First-principles data

formula & space group & case & method & remark & result & observed \\
\hline
MgCdSeTe & R3m & at 3 GPa & r2SCANh & - & calculated smallest direct gap 2.130 eV & - \\
ordered In₀.₄Ga₀.₄Al₀.₂P & I4̄m2, #119 & - & DFT-HSE06 & - & calculated smallest direct gap 2.231 eV & - \\
NbAuZn & Cmcm, #63 & - & MACE-MPA-0 (machine-learned potential) & doubtful: it relaxed to a cell whose proportions differ from the given one's by over 8%; without LO-TO splitting & highest zone-center phonon 224 cm⁻¹ & - \\
Mg₂CoSn & P6₃/mmc, #194 & +1% axial strain in the [112̄0] direction & v2-sregTM & - & density of states within about 0.2 eV of the Fermi level 0.582 states/eV per atom & - \\
ferroelectric LiTaO3 & R3c & +0.8% biaxial strain in the (10-10) plane & DFT-r2SCAN & - & lattice constant c 13.91 Å; density 7.367 g/cm³; mean distance to the nearest neighbour 1.937 Å; shortest distance from O to its first shell of neighbours 1.907 Å; longest distance from O to its first shell of neighbours 2.294 Å; strain normal to the (10-10) plane -0.443 % & unstrained LiTaO3 (3m, R3c): density 7.45 g/cm³ (single crystal); unstrained LiTaO3 (ferroelectric rhombohedral R3c): a = 5.154, c = 13.776 Å (300 K, hexagonal setting, neutron powder diffraction) \\
Ta₃B₂ & P4/mbm, #127 & - & SOGGA & - & volume 12.3 Å³ per atom & - \\
Ru₃RhSn₈ & P422, #89 & - & DFT-HSE06 & without LO-TO splitting & highest zone-center phonon 243 cm⁻¹ & - \\
ordered GaTe₀.₅S₂.₅ & P1, #1 & - & DFT-r2SCAN & - & formation energy -0.47 eV per atom & - \\
TaNi2 & P6/mmm & - & rMS-RPBEl & - & formation energy -0.17 eV per atom & - \\
Nb₁₁Ni & Immm, #71 & - & r2SCAN+rVV10 & - & volume 17.2 Å³ per atom & - \\
WMo2O8 & P-3m1 & - & TASK & - & density of states within about 0.4 eV of the Fermi level 0.260 states/eV per atom & - \\
PbBiO₂F & P2₁/m, #11 & +0.75% axial strain in the [001] direction & SevenNet-l3i5 (machine-learned potential) & - & energy relative to the unstrained cell 0.118 meV/atom; uniaxial stress, positive in tension 0.252 GPa & - \\
ordered SrCaSi₀.₅Ge₀.₅O₄ & C2, #5 & - & DFT-PBEsol & - & shear modulus (Hill average) 36.57 GPa; Young's modulus (Hill average) 97.04 GPa; highest zone-centre vibration of the computed cell 873.5 cm⁻¹; energy of mixing from Sr4SiGeO8 and Ca4SiGeO8 in the F222 structure -0.872 meV/atom; Poisson's ratio (Hill average) 0.327; longitudinal speed of sound in a polycrystal 5.940 km/s & - \\
Rb2Ga2SiGe & P-6m2 & +3% biaxial strain in the (0001) plane, other dimensions held & DFT-r2SCAN & - & lowest optical phonon at the zone centre (negative if imaginary) 42.78 cm⁻¹ & - \\
ordered BaRhSi₁.₅Ge₁.₅ & C2, #5 & -1.5% axial strain in the [001] direction & PET-OMAD-S (machine-learned potential) & without LO-TO splitting & highest zone-center phonon 347 cm⁻¹ & - \\
PbMg₄Se₅ & Imm2, #44 & - & PET-OMat-S+D3(BJ) (machine-learned potential) & - & bulk modulus 38 GPa & - \\
SrTi₂C₂ & I4/mmm, #139 & - & DFT-PBEsol & - & bulk modulus 72 GPa & - \\
ordered Mg₀.₅Zn₀.₅PbSe₂ & P4̄2m, #111 & - & DFT (LDA) & without LO-TO splitting & highest zone-center phonon 263 cm⁻¹ & - \\
TaRhNiMn & I4̄m2, #119 & - & MACE-MPA-0 (machine-learned potential) & not the ground state & shear modulus (Hill average) 76.70 GPa; Young's modulus (Hill average) 201.4 GPa; elastic constant C11 221.0 GPa; elastic constant C12 128.8 GPa; elastic constant C13 165.0 GPa; elastic constant C33 300.9 GPa & - \\
HfSiC2 & Pmc21 & -1.2% biaxial strain in the (001) plane & PET-OMAD-S (machine-learned potential) & - & volume 12.3 Å³ per atom & - \\
MgSnAsP & I212121 & - & DFT-PBEsol & - & lowest optical phonon at the zone centre (negative if imaginary) 68.47 cm⁻¹ & - \\
ordered Na₀.₅Li₁.₅BeTe₂ & Cm, #8 & - & HISS & - & hole mass (harmonic mean over directions) 0.444 m_e; highest zone-centre vibration of the computed cell 464.2 cm⁻¹ & - \\
CrC₂ & P6/mmm, #191 & - & DFT (LDA) & not the ground state & magnetic moment 0.00 μB per atom & - \\
Sc2Al2GeO8 & C2/m & - & DFT-PBEsol & - & mean electronic relative permittivity 3.975; long-wavelength refractive index (mean over directions) 1.994 & - \\
MoTeS₄ & P2/m, #10 & (100) biaxial strain, ε = +1% & r2SCAN+rVV10 & - & lattice constant a 6.123 Å; lattice constant b 3.693 Å; lattice constant c 6.484 Å; density 4.243 g/cm³; mean distance to the nearest neighbour 2.495 Å; shortest distance from Te to its first shell of neighbours 2.593 Å & - \\
RbNbS2 & P-6m2 & - & HSE03 & - & calculated band gap 1.03 eV & - \\
MoOBr₂I₂ & C2/m, #12 & - & r2SCAN+rVV10 & - & mean distance from the Mo site to its 2 nearest neighbours 1.873 Å & - \\
2H-CuAlO2 & P63/mmc & +2% biaxial strain in the (11-20) plane & DFT-PBEsol & without LO-TO splitting & highest zone-center phonon 808 cm⁻¹ & unstrained CuAlO2 (delafossite 3R, R-3m): highest zone-centre phonon 773 cm⁻¹ (powder, 300 K, Raman spectroscopy) \\
Si2CN4 & Aea2 & -1% biaxial strain in the (001) plane & r2SCAN+D4 & - & volume 12.8 Å³ per atom & - \\
TiIn & P4/mmm, #123 & - & GAM & - & lowest optical phonon at the zone centre (negative if imaginary) 190.8 cm⁻¹ & - \\
Cu₂ZnGeTe₄ & I4̄2m, #121 & -4.5% axial strain in the [110] direction & DFT-HSE06 & - & calculated band gap 0.19 eV & - \\
ordered Mg₀.₂Zn₀.₈S & R3m, #160 & - & DFT-PBEsol & - & bulk modulus 74 GPa & - \\